| Crystal | Space group | Case | experiment | Theory | Remark | Result |
|---|---|---|---|---|---|---|
| rhombohedral Na$_2$SrMg$_2$Ge$_2$ (sodium strontium magnesium germanide) | R$\bar{3}$m, rhombohedral | - | - | HSE06+D3 | - | heat of formation -0.38 eV/atom |
| rhombohedral HfTaCN | R$\bar{3}$m, rhombohedral | - | - | DFT (r2SCAN) | - | spectral width of the hyperbolic region 0.00 eV; CIELAB chroma 37; lightness index L* 89; red–green coordinate a* -5; colour coordinate b* 37; smallest principal plasma frequency ħω_p 6.16 eV |
| Pd2BeB | Amm2 | - | - | r2SCAN with the coupling to phonons | - | electronic specific heat coefficient γ calculated with r2SCAN 3.70 mJ/(mol K²) |
| TlTaSe3 | Pnma | - | - | r2SCAN+rVV10 | - | mean atomic volume 25.7 Å³ per atom |
| rhombohedral Rb$_3$KLi$_2$Fe$_2$F$_{12}$ | R3m, rhombohedral | - | - | DFT (r2SCAN) | - | heat of formation -2.97 eV/atom |
| SrZn2Ga2N4 | P4/m | - | - | hybrid DFT (HSE06) | - | calculated direct gap E$_g$^dir 2.30 eV |
| cubic intermetallic Li$_4$PdAu$_3$ | Im$\bar{3}$m, cubic | - | - | r2SCAN, for the best-conducting or the mean polarisation | - | lowest plasmon energy for the electric field along the most conductive direction or averaged over directions 7.79 eV |
| BeI2 | Ibam | - | - | HSE06+D3 | - | magnetization M 0.00 μB per atom |
| cubic intermetallic MgCuSn(100) surface | F$\bar{4}$3m, cubic | - | - | DFT (r2SCAN) | - | electron work function 4.06 eV |
| ScSbO3 | R-3 | - | - | G0W0 with spin-orbit coupling | - | calculated VBM–CBM gap 5.54 eV |
| rhombohedral Ba$_2$TiTa$_2$O$_6$(BO$_3$)$_2$ | R$\bar{3}$, rhombohedral | - | - | r2SCANh | - | static dielectric constant 16.4 |
| hexagonal Cs$_3$AgZnGaSb$_3$ | P$\bar{6}$, hexagonal | - | - | DFT (r2SCAN) | - | electric field gradient V$_{zz}$ at the Ga site 13.88 10²¹ V/m²; asymmetry parameter of the electric field gradient at the gallium site 0.00; ⁶⁹Ga nuclear quadrupole resonance frequency 28.70 MHz; ⁶⁹Ga quadrupolar coupling constant C$_Q$ 57.39 MHz |
| trigonal Cs$_2$LiAlCl$_6$ (cesium lithium aluminum chloride) | P$\bar{3}$m1, trigonal | - | - | hybrid DFT (HSE06) | - | calculated direct gap E$_g$^dir 6.24 eV |
| triclinic CuTeCl$_5$ | P$\bar{1}$, triclinic | - | - | r2SCAN+U+rVV10 | - | mean atomic volume 25.3 Å³ per atom |
| rhombohedral thallium bismuth sulfide (TlBiS$_2$) | R$\bar{3}$m, rhombohedral | - | band gap = 0.4 eV | hybrid DFT (HSE06) | - | calculated VBM–CBM gap 0.83 eV |
| trigonal Ge$_2$Te$_3$ | P$\bar{3}$1m, trigonal | - | - | Ziman's formula (on r2SCAN's electron-phonon coupling, with PBEsol's spin-orbit correction) | - | d ln ρ$_e$-ph/dT at room temperature (r2SCAN, SOC-corrected where applicable) 0.344 % per K |
| monoclinic TlTaO$_2$F$_2$ | P2$_1$/c, monoclinic | - | - | DFT (r2SCAN) | - | density 7.44 g/cc; decomposition energy (negative if stable) 16 meV/atom; cohesive energy per atom 5.73 eV/atom |
| rhombohedral Ba$_3$CeRuO$_6$ (barium cerium ruthenium oxide) | R$\bar{3}$c, rhombohedral | - | - | DFT (r2SCAN) | - | modulus of rigidity 49 GPa; modulus of elasticity 127 GPa |
| tetragonal CaHfNi$_2$Sb$_2$ (calcium hafnium nickel antimonide) | P$\bar{4}$m2, tetragonal | - | - | DFT (r2SCAN) | - | magnetization M 0.00 μB per atom |
| monoclinic ZrTeSe$_2$ | P2$_1$/m, monoclinic | temperature: 300 | - | Boltzmann equation in r2SCAN+rVV10 | - | r2SCAN BTE mode-averaged phonon linewidth normalized by frequency at room temperature 1.70 %; fractional contribution of intermode tunnelling to κ$_{ph}$ at room temperature from the phonon Boltzmann equation in r2SCAN 2.00 % |
| monoclinic NaAuS (sodium gold sulfide) | C2/m, monoclinic | - | - | hybrid DFT (HSE06) | - | calculated direct gap E$_g$^dir 2.75 eV |
| Ba4ScSnSb2O12 | R-3m | - | - | DFT-PBEsol | - | mean atomic volume 14.2 Å³ per atom |
| LiHf4TiCo5Sb4Te2 | P3m1 | temperature: 300 | - | hybrid DFT (HSE06) | k-mesh untested | lattice thermal conductivity (LTC) along the highest-LTC direction, HSE06-BTE, 300 K 5.36 W/mK; orientation-averaged phonon thermal conductivity at room temperature excluding phonon-isotope scattering (BTE with the HSE06 hybrid functional) 3.81 W/mK; BTE-calculated a-axis lattice thermal conductivity κ$_L$ at room temperature at the HSE06 level 5.36 W/mK; b-axis lattice thermal conductivity at room temperature (HSE06, phonon BTE) 5.36 W/mK; HSE06 κ$_{ph}$(300 K) along the crystallographic c axis from the Peierls–Boltzmann equation 0.57 W/mK |
| C40 tantalum disilicide | P6$_4$22, hexagonal | - | volume = 14.47 Å³/atom (diffraction) | DFT (r2SCAN) | - | mean atomic volume 14.4 Å³ per atom |